First-principles data

We ran AM05 on MnCoNi6 [Pmm2] and found that its density of states within about 0.2 eV of the Fermi level is 1.231 states/eV per atom, its spin polarisation near the Fermi level is -59.39 % and its largest spin moment on one atom is 3.161 μB.
When trigonal ordered Sn0.125Si0.875 [P3m1] (lattice parameters set to GeSi7 values) is calculated with r2SCAN meta-GGA, the density of states within about 0.2 eV of the Fermi level is 0.082 states/eV per atom.
When tetragonal barium chromium antimonide (BaCrSb2) [I4/mmm] (uniaxial strain ∥ [100]: +2.4%) is calculated with r2SCAN meta-GGA, the density of states within about 0.2 eV of the Fermi level is 0.729 states/eV per atom and the largest spin moment on one atom is 3.752 μB.
We ran PBE+D3(BJ) on hcp Mg [P63/mmc] (-1.5% biaxial strain in the (10-10) plane) and found that its density of states within about 0.2 eV of the Fermi level is 0.376 states/eV per atom, its energy relative to the unstrained cell is 3.147 meV/atom and its mean in-plane stress, positive in tension is -1.498 GPa.
When hexagonal B2 C2 Ge3 Zn3 [P-6m2] (lattice parameters set to Hg3B2Ge3C2 values) is calculated with DFT (PBE) (remark: doubtful), the density of states within about 0.2 eV of the Fermi level is 0.169 states/eV per atom.
When rhombohedral Au1 I1 In1 N1 [R3m] is calculated with r2SCAN+D3(BJ), the density of states within about 0.2 eV of the Fermi level is 0.242 states/eV per atom and the mean Fermi velocity is 2.578 10⁵ m/s.
When SrCr2As2 [I4/mmm] (+1.2% uniaxial strain along [001]) is calculated with BLYP, the density of states within about 0.2 eV of the Fermi level is 0.686 states/eV per atom and the largest spin moment on one atom is 2.443 μB. As measured, unstrained SrCr2As2 (I4/mmm) has an ordered moment of 1.9 μB (polycrystal, for Cr, 12 K, neutron powder diffraction).
When orthorhombic ordered TiSi0.5Ge0.5 [Pmmm] (biaxial ε_∥ = +1.2%, (100) plane) is calculated with DFT (PBE), the density of states within about 0.2 eV of the Fermi level is 0.633 states/eV per atom, the energy relative to the unstrained cell is 2.590 meV/atom and the mean in-plane stress, positive in tension is 2.103 GPa.